Computed values

ordered Sn$_{0.5}$Si$_{0.25}$Ge$_{0.25}$Te$_2$ [Pmmm, no. 47]
functional: MACE-MPA-0 (machine-learned potential)
remark: doubtful: it relaxed to a cell whose proportions differ from the given one's by over 8%; without LO-TO splitting
highest Γ-point phonon frequency: 235 1/cm

Cu3 P1 S4 [Pm, no. 6]
functional: r²SCAN
enthalpy of formation: -0.26 eV atom⁻¹

CaSnO3 [Pm-3m], on the lattice of CaTiO3
functional: WC
lowest ω$_{opt}$(Γ) (< 0 if imaginary): -116.2 1/cm

zinc-blende Si$_{0.5}$Ge$_{0.5}$ [F$\bar{4}$3m, no. 216], +1.6% biaxial strain in the (001) plane
functional: PBEsol
strain-induced change in total energy: 4.814 meV/atom
⟨σ$_∥$⟩ (tension positive): 2.287 GPa

cubic perovskite KNbO$_3$
functional: PBEsol
remark: without LO-TO splitting
highest Γ-point phonon frequency: 487 1/cm
experiment: highest zone-centre phonon 826 cm⁻¹ (cubic, 710 K, LO3 mode, IR reflectance)

WVO4 [Cmmm]
functional: PBE
crystal density: 7.614 g/cm3
mean nearest-neighbour distance: 1.966 Å
unit-cell edge length a: 6.644 Å
lattice parameter b: 6.852 Å
lattice constant c: 2.862 Å
W-site bond length averaged over the 6 nearest neighbours: 1.998 Å

Fe1 Hf1 La2 S6 [Fm$\bar{3}$m, no. 225]
functional: MS2
electron effective mass m*: 0.36 m0

ordered Ba$_{0.5}$Sr$_{0.5}$ZrO$_3$ [R3m, no. 160], +2.25% biaxial strain in the (0001) plane
functional: MACE-MPA-0 (machine-learned potential)
cell volume per atom: 15.5 Å3/atom

TiN [Fm-3m], on the lattice of TiC
functional: LDA
DOS within ~0.2 eV of E$_F$: 0.421 states/eV per atom
mean magnitude of the group velocity on the Fermi surface: 7.068 10⁵ m/s
Voigt–Reuss–Hill shear modulus: 181.7 GPa
E$_{Hill}$: 438.4 GPa
single-crystal elastic constant C11: 518.9 GPa
single-crystal elastic constant C12: 114.1 GPa
experiment: unstrained TiN (Fm-3m): shear modulus 176.2 GPa, Young's modulus 340 GPa; unstrained TiN (cubic, Fm-3m): C11 625 GPa, C12 171 GPa

LaTaO4 [P-4m2]
functional: r²SCAN
cell volume per atom: 12.5 Å3/atom
experiment: LaTaO4 (Cmc21): volume 13.61 Å³/atom (diffraction)

N4 Nb1 W2 Zr1 [Pmm2, no. 25], -1.5% biaxial strain in the (001) plane
functional: r²SCAN
cell volume per atom: 10.5 Å3/atom

ordered Hf$_{0.25}$Ti$_{0.75}$N [P4/mmm, no. 123], +1.5% biaxial strain in the (100) plane
functional: MACE-MPA-0 (machine-learned potential)
cell volume per atom: 10.4 Å3/atom

Bi1 O4 Ta1 [I4$_1$/a, no. 88]
functional: PBE
remark: doubtful: it includes the strain energy of another functional's geometry
enthalpy of formation: -2.20 eV atom⁻¹

SiC [Amm2], +2% biaxial strain in the (001) plane
functional: PET-OMAD-S (machine-learned potential)
remark: without LO-TO splitting
highest Γ-point phonon frequency: 825 1/cm
experiment: unstrained SiC (3-layer polytype, F-43m): highest zone-centre phonon 795 cm⁻¹ (Raman)

Al1 O6 Pb2 Ta1 [P4/mmm, no. 123]
functional: PBEsol
remark: without LO-TO splitting
highest Γ-point phonon frequency: 736 1/cm

CuPt-ordered Ga2PAs [R3m]
functional: PBE
enthalpy of formation: -0.38 eV atom⁻¹

B20 RuSi
functional: PBE
incompressibility: 208 GPa

CuAu-ordered In$_{0.5}$Ga$_{0.5}$Sb
functional: AM05
remark: doubtful
single-crystal elastic constant C13: 32.15 GPa
single-crystal elastic constant C33: 68.73 GPa
single-crystal elastic constant C44: 30.86 GPa

TaSnTe4, sheet
functional: PBE
WF: 5.08 eV

Se4 Sn1 Ta1, isolated sheet
functional: r²SCAN
DOS within ~0.2 eV of E$_F$: 0.376 states/eV per atom

Se2 Th1 [Pnma, no. 62]
functional: r²SCAN
remark: without LO-TO splitting
highest Γ-point phonon frequency: 201 1/cm

Si2CO6 [C2], -0.5% biaxial strain in the (001) plane
functional: LDA
maximum distance from O to its first-shell neighbors: 1.609 Å
strain along the (001) plane normal: 0.293 %

Ag1 Br1 F1 Na1 [R3m, no. 160]
functional: WC
enthalpy of formation: -1.34 eV atom⁻¹

ordered Cd$_{0.75}$Zn$_{0.25}$Te$_{0.5}$Se$_{0.5}$ [Cmm2, no. 35]
functional: B3LYP
calculated bandgap energy: 1.90 eV

CuZnSe2 [R3m]
functional: r²SCAN
cell volume per atom: 21.4 Å3/atom

Hf2 N2 O1 [C2/c, no. 15], -2% biaxial strain in the (001) plane
functional: PBEsol
electron effective mass m*: 0.67 m0

LaMnCo [Imma], +1.5% biaxial strain in the (001) plane
functional: PBE
unit-cell edge length a: 5.481 Å
lattice parameter b: 5.515 Å
lattice constant c: 6.974 Å
crystal density: 7.964 g/cm3
mean nearest-neighbour distance: 2.700 Å
d$_{min}$(La–first shell): 2.878 Å

ordered Cd$_{0.5}$Zn$_{0.5}$Te [P3m1, no. 156], +2% biaxial strain in the (0001) plane, other dimensions held
functional: RPBE
calculated smallest direct gap: 0.815 eV

ordered Mg$_{0.5}$Cd$_{0.5}$PbO$_2$ [I4mm, no. 107], +1.6% biaxial strain in the (001) plane
functional: rVV10
strain-induced change in total energy: 4.017 meV/atom
⟨σ$_∥$⟩ (tension positive): 2.169 GPa

Cu1 In1 O1 [Cmme, no. 67]
functional: PBE
cell volume per atom: 18.5 Å3/atom

Cd1 O3 Sn1 [Cm, no. 8]
functional: SevenNet-0 (machine-learned potential)
remark: without LO-TO splitting
highest Γ-point phonon frequency: 607 1/cm

W2SSe3 [P-6m2]
functional: LDA
cell volume per atom: 18.8 Å3/atom